Computed values

SrYIn4 (I-4m2)
functional: SevenNet-0 (machine-learned potential)
volume: 29.9 Å³ per atom

Na2InGaSe4 (I-4)
functional: GGA-PBEsol
volume: 28.0 Å³ per atom

GaAl3AsBi3 (P3m1)
functional: r2SCAN+SOC
volume: 29.9 Å³ per atom

Hf2TaNb3N6 (R32)
functional: SevenNet-l3i5 (machine-learned potential)
volume: 11.2 Å³ per atom

Tl2S (P-3m1)
functional: SCAN+rVV10
volume: 30.0 Å³ per atom
measured: volume = 28.71 Å³/atom (diffraction)

KSrCO3F (P-6m2)
functional: LDA
volume: 14.9 Å³ per atom
measured: volume = 16.07 Å³/atom (293 K, diffraction)

W3Mo (Pm-3n)
functional: GGA-PBEsol
volume: 15.9 Å³ per atom

HfO2 (P4_2/nmc), -1.2% biaxial strain in the (100) plane
functional: revTPSS
volume: 10.8 Å³ per atom
measured: unstrained HfO2 (P21/c): volume = 11.53 Å³/atom (diffraction)

WZrSi2 (Imm2)
functional: HISS
volume: 16.2 Å³ per atom

CaAg2La (Fm-3m)
functional: GGA-PBEsol
volume: 25.2 Å³ per atom

hexagonal graphite (C)
functional: LDA
volume: 8.6 Å³ per atom
measured: volume = 8.82 Å³/atom (diffraction)

CsRbHgTe (F-43m)
functional: GGA-PBEsol
volume: 40.5 Å³ per atom

Cd2Zn3SeTe4 (R3m)
functional: Stillinger-Weber (force field)
volume: 29.3 Å³ per atom

K3AuC4N4 (R3c)
functional: r2SCAN+D3(BJ)-ATM
volume: 19.7 Å³ per atom

Cs3KH4O4 (P1)
functional: SevenNet-l3i5 (machine-learned potential)
volume: 19.2 Å³ per atom

ZrAuIn (P6_3mc)
functional: r²SCAN
volume: 21.1 Å³ per atom